Heusler MnCo₂Ge, biaxially strained by +1% in the (111) plane | HISS | net magnetic moment: 2.01 μB/atom; vs measured: unstrained MnCo2Ge (Fm-3m): saturation moment per atom = 1.278 μB (saturation magnetisation)
CrSb2 (space group Pnn2) | r²SCAN+rVV10 | net magnetic moment: 0.00 μB/atom; vs measured: CrSb2 (I4/mcm): saturation moment per atom = 0.4 μB (saturation moment)